crystal; space group; system; theory; remark; result; lab value
Ba3Cd2Zn4O9; Immm, No. 71; -; r2SCAN; -; "crystallographic density Dx 6.77 g cm⁻³; energy relative to the most stable decomposition products 33 meV/atom; cohesive energy 4.14 eV/atom"; -
HfPt2; I4/mmm, No. 139; -; r2SCAN; -; formation enthalpy -1.1 eV/atom; -
Ca3SbO; Pm-3m, No. 221; -; PBE; -; formation enthalpy -1.6 eV/atom; -
Sr3Cu2Au2; Immm, No. 71; -; PBE; -; "crystallographic density Dx 6.87 g cm⁻³; energy relative to the most stable decomposition products 16 meV/atom; cohesive energy 3.05 eV/atom; DOS at the Fermi level 0.51 per eV per atom"; -
(111) diamond surface with 2/3 ML F and 1/3 ML N coverage at a strain of −1%; -; -; PBEsol; -; grafting reaction energy 1.03 eV per site; -
TiP2; Pnma, No. 62; -; r2SCAN; -; net magnetization 0.0 μ_B/atom; -
YScNi; Pnma, No. 62; -; r2SCAN; -; formation enthalpy -0.3 eV/atom; -
Y4Ni4I; P-3m1, No. 164; -; r2SCAN+rVV10; the magnetic order is undecided; net magnetization 0.0 μ_B/atom; -
proustite (Ag3AsS3); -; face: (1 1 0), atoms: as cut; a search for surface states (r2SCAN+rVV10); -; theoretical electronic gap of the surface 0.35 eV; -
Lu2Ru2Al; C2/c; (11-1) surface; RPBE; -; E_ads(N) from RPBE -0.92 eV; -
SrCuSb; P63/mmc; (10-12) surface; r2SCAN+rVV10; -; surface energy per unit area 0.9 J m⁻²; -
AuZr5N3; P4/mmm, No. 123; -; PBE; -; net magnetization 0.0 μ_B/atom; -
ThCr2Si2-type LuIr2Si2; -; (112) slab; r2SCAN+rVV10; -; surface energy per unit area 2.3 J m⁻²; -
vacancy-ordered double perovskite Rb2TiI6; -; -; r2SCAN+rVV10; -; "crystallographic density Dx 4.54 g cm⁻³; energy relative to the most stable decomposition products -30 meV/atom; cohesive energy 2.96 eV/atom"; -
SrIF; P4/nmm; -; DD-r2SCANH with spin-orbit coupling; -; DD-r2SCANH minimum direct gap minus fundamental gap 0.00 eV; -
RbAlSi; P4/nmm; -; PBE; -; net magnetization 0.0 μ_B/atom; -
BaUO4; I4_1/a, No. 88; (114) slab; r2SCAN+rVV10; -; surface energy per unit area 0.3 J m⁻²; -
C_B(-1,0) C_B(0,0) C_N(-1,-1) C_N(1,1) defect in hBN under (+2, 0)% strain; -; -; ΔSCF with r2SCAN; -; triplet-state energy 1.27 eV; -
+0.5%-strained AlAs with one Cd atom knocked off its site; -; -; PBEsol Born-Oppenheimer dynamics with relativistic knock-on kinematics; -; minimum incident electron energy to displace an atom 244 keV; -
CuCdI3; P-3m1, No. 164; -; optB86b-vdW; -; average volume per atom 32 Å3/atom; -
Rb2Na2In2O3; P-1, No. 2; -; optB86b-vdW; -; theoretical VBM–CBM gap 0.4 eV; -
colquiriite-type LiCaGaF6; -; -; PET-MAD corrected by r2SCAN, by classical dynamics; an upper limit; "log₁₀ F tracer diffusivity (or upper bound) in the defect-free crystal at 800 K from MD with a DFT-corrected potential -8.55 cm²/s; logarithm of the fluorine ion conductivity (or its upper limit) in the pristine crystal at 800 K -3.46 log₁₀ of S/cm"; -
LaDySi; Pnma, No. 62; -; r2SCAN; -; "crystallographic density Dx 6.55 g cm⁻³; energy relative to the most stable decomposition products -5 meV/atom; DOS at the Fermi level 0.41 per eV per atom"; -
Tm2Ge2O7; C2/m; -; r2SCAN; 4f moments left out; net magnetization 0.0 μ_B/atom; -
Chevrel-phase LaMo6Se8; -; -; r2SCAN; the magnetic order is undecided; "site magnetic moment (max.) 0.06 Bohr magnetons; magnetisation μ0M 0.03 T; magnitude of the spin polarization at the Fermi level 14 %; energy gain of the FM state over the most stable alternative spin configuration 1 meV per magnetic atom"; -
Pa3Sb4; I-43d, No. 220; -; PBE; -; net magnetization 0.3 μ_B/atom; -
Ba2BiScO6; Fm-3m, No. 225; -; r2SCAN; -; theoretical VBM–CBM gap 2.4 eV; -
Rb2CaHf11N16; P-3m1; -; HSE06; -; theoretical Eg^dir 2.62 eV; -
LiAl2PN4; I-42m, No. 121; -; HSE06; -; theoretical VBM–CBM gap 4.4 eV; -
Ti2NiSn; P-4m2, No. 115; -; r2SCAN; -; average volume per atom 17 Å3/atom; -
Cd4BeTe5; Imm2, No. 44; -; an optimally tuned hybrid (PBE-based, with a spin-orbit correction); -; offset of the lowest direct gap above the band gap, calculated with the optimally tuned hybrid 0.00 eV; -
Ni2SbTe2; Amm2, No. 38; -; r2SCAN; -; average volume per atom 21 Å3/atom; Ni2SbTe2 (P63/mmc): volume 20.63 Å³/atom (diffraction)